{"formula": "pyrochlore Ta2Ca2O7", "case": "ε_[111] = -1.6%, uniaxial", "xc": "HSE06", "calculated bandgap energy [eV]": 3.75}
{"formula": "C7H10Se5", "sg": "P1", "xc": "r²SCAN+rVV10", "calculated bandgap energy [eV]": 1.65}
{"formula": "Ag2Te2S", "sg": "C2/m", "case": "ε_[010] = +3%, uniaxial", "xc": "HSE06", "calculated bandgap energy [eV]": 0.00}
{"formula": "Fe2MgCa3O9", "sg": "P-3m1", "xc": "HSE06", "remark": "doubtful: two programs disagree under PBEsol", "calculated bandgap energy [eV]": 1.40}
{"formula": "In3NAs2", "sg": "P3m1", "case": "at p = 1 GPa", "xc": "r²SCAN", "calculated bandgap energy [eV]": 0.00}
{"formula": "TiSe2", "sg": "P63mc", "case": "(0001)-plane biaxial strain: -0.8%", "experiment": "unstrained TiSe2 (1T, normal state (1x1x1), P-3m1): band gap 0.08 eV (300 K, ARPES)", "xc": "LDA", "calculated bandgap energy [eV]": 0.00}
{"formula": "ZnSiO3", "sg": "R3c", "xc": "M11", "calculated bandgap energy [eV]": 12.41}
{"formula": "CuCoP", "sg": "F-43m", "case": "using the CoCuAs cell parameters", "xc": "LDA+SOC", "calculated bandgap energy [eV]": 0.00}
{"formula": "CoMn4Nb5", "sg": "P4/mmm", "xc": "PBEsol+DMFT", "calculated bandgap energy [eV]": 0.00}
{"formula": "ordered In0.5Ga0.5Sb", "sg": "R-3m", "experiment": "In0.5Ga0.5Sb (alloy, F-43m): band gap 0.43 eV", "xc": "HSE06+D3(BJ)", "calculated bandgap energy [eV]": 0.00}
{"formula": "GaZr6P2", "sg": "P-62m", "case": "(0001)-plane biaxial strain: +1.5%", "xc": "r²SCAN", "calculated bandgap energy [eV]": 0.00}
{"formula": "Ta4TiHf3Si4", "sg": "Amm2", "xc": "rVV10", "calculated bandgap energy [eV]": 0.00}
{"formula": "NbTaMn4O9", "sg": "P3c1", "xc": "HSE06", "calculated bandgap energy [eV]": 3.10}
{"formula": "Zn4CuCaBaGe3", "sg": "P-4m2", "case": "+3% biaxial strain parallel to (001), zero out-of-plane strain", "xc": "HSE06", "calculated bandgap energy [eV]": 0.00}
{"formula": "Sc2Ca3O6", "sg": "I4/mmm", "xc": "HSE06", "calculated bandgap energy [eV]": 4.41}
{"formula": "Sr4GeSeI2", "sg": "P2/m", "xc": "HSE06", "calculated bandgap energy [eV]": 0.67}
{"formula": "ZnHg2BeTe4", "sg": "P-4m2", "xc": "r²SCAN+rVV10+SOC", "calculated bandgap energy [eV]": 0.58}
{"formula": "C14H18Ag2Cl4N2", "sg": "C2/m", "case": "+3% biaxial strain parallel to (001), zero out-of-plane strain", "xc": "HSE06+D3", "calculated bandgap energy [eV]": 1.73}
{"formula": "CuAgCo6", "sg": "C2/m", "xc": "HSE06", "remark": "doubtful: the cell isn't fully relaxed", "calculated bandgap energy [eV]": 0.00}
{"formula": "C12H8AuN5O3", "sg": "C2", "xc": "HSE06+D3(BJ)", "calculated bandgap energy [eV]": 2.47}
{"formula": "MnSO4", "sg": "Cmcm", "case": "-2.4% biaxial strain in the (001) plane", "xc": "HSEsol", "calculated bandgap energy [eV]": 4.82}
{"formula": "Mg5CaSe6", "sg": "C2/m", "case": "(100)-plane biaxial strain: -0.8%", "xc": "HSE06", "calculated bandgap energy [eV]": 3.04}
{"formula": "W2Nb2CN2", "sg": "C2", "case": "ordered, space group C2", "xc": "HSEsol", "calculated bandgap energy [eV]": 0.00}
{"formula": "pyrite-type TiO2", "sg": "Pa-3", "experiment": "TiO2 (phase not stated): band gap 3.0 eV (bulk)", "xc": "GW (G0W0@PBEsol)", "calculated bandgap energy [eV]": 2.77}
{"formula": "Ge2AlTaO6", "sg": "R-3", "case": "R-3-ordered, unlike-pair fraction 100%", "xc": "r²SCAN+rVV10", "calculated bandgap energy [eV]": 2.49}
{"formula": "In2ScAlO6", "sg": "C2/m", "xc": "evGW@r²SCAN", "calculated bandgap energy [eV]": 3.70}
{"formula": "C8H20Cl4Se2Sn", "sg": "P21/c", "case": "at p = 2 GPa", "xc": "DD-RSH-CAM", "calculated bandgap energy [eV]": 5.27}
{"formula": "C6H14O5", "sg": "C2", "xc": "r²SCAN+rVV10", "calculated bandgap energy [eV]": 6.16}
{"formula": "GaRu4Sc5", "sg": "P4/mmm", "xc": "vdW-DF2", "calculated bandgap energy [eV]": 0.00}
{"formula": "Ni3O", "sg": "P6322", "case": "using the Ni3N cell parameters", "xc": "r²SCAN", "calculated bandgap energy [eV]": 0.00}
{"formula": "SnSSe", "sg": "Pccm", "experiment": "SnSSe (alloy, P-3m1): band gap 1.59 eV (nanostructure, diffuse reflectance)", "xc": "LDA", "calculated bandgap energy [eV]": 1.26}
{"formula": "Zn4MgS3Te2", "sg": "R3m", "xc": "r²SCAN0", "calculated bandgap energy [eV]": 2.26}